First-principles data

Experiment gives unstrained ZnTe (phase not stated) a band gap of 2.26 eV (300 K, direct; zincblende and wurtzite not distinguished). Within GW (G0W0@r²SCAN), ZnTe in No. 181 (-1.6% uniaxial strain along [1-100]) is found to have a calculated bandgap energy of 1.4 eV.
CaAu₂Ga₃ in No. 191 was studied in HSE12+SOC, where its calculated bandgap energy equals 0.0 eV.
BaSr2Ca2O5 in C2/m was studied in GGA-PBEsol, where its calculated bandgap energy equals 2.9 eV.
TiPtCu₂ in No. 123 was studied in OFR2, where its calculated bandgap energy equals 0.0 eV.
Within BEEF-vdW, WHf2S2Se4 in C2 is found to have a calculated bandgap energy of 0.0 eV.
Li₂CoSnO₄ in No. 10 was studied in GGA-PBEsol, where its calculated bandgap energy equals 0.0 eV.
When GaP (P63mc) is measured, the band gap is 2.19 eV (nanostructure, film, 10 K, photoluminescence excitation). wurtzite GaP in No. 186 (+1.5% biaxial strain in the (11-20) plane) was studied in HSE, where its calculated bandgap energy equals 2.1 eV.
When unstrained InSe (layered bulk crystal, polytype not specified, R3m) is measured, the band gap is 1.35 eV (optical transmission). Within HSEsol, 3R-InSe (-1% biaxial strain in the (0001) plane) is found to have a calculated bandgap energy of 1.2 eV.